At the r2SCAN+rVV10 level, the (021) surface plane of ordered In2Se0.5S2.5 (Pmmn, No. 59) shows a valence band maximum below the vacuum level of 6.42 eV. At the r2SCAN+rVV10 level, CaRhAs2 (Pnma, No. 62) shows a net spin moment of 0.00 μB per atom. According to DFT (r2SCAN), Ti4Al2CN (P-3m1, No. 164) has a ΔHf of -1.04 eV/atom. According to HSE06+D3, Ba5In4Te4S7 (Imm2, No. 44) has a theoretical band gap of 2.15 eV. Experimentally, it has a band gap of 2.13 eV (optical absorption edge).